Simulation summary

According to GGA-PBE, CoRh in R-3m, No. 166 has a net moment of 0.00 μB per atom.
At the PET-OMat-S (machine-learned potential) level, In2MnO6Ti in P-6m2, No. 187 shows a lowest optical phonon at the zone centre (negative if imaginary) of 69.63 cm⁻¹.
According to GGA-PBEsol, rhombohedral Sb in R-3m has a volume of 29.9 Å³ per atom. In the lab, Sb (R-3m) shows a volume of 30.20 Å³/atom (diffraction).
At the MACE-MPA-0 (machine-learned potential) level, zinc-blende Si0.5Ge0.5 in F-43m, No. 216 shows a bulk modulus of 75 GPa.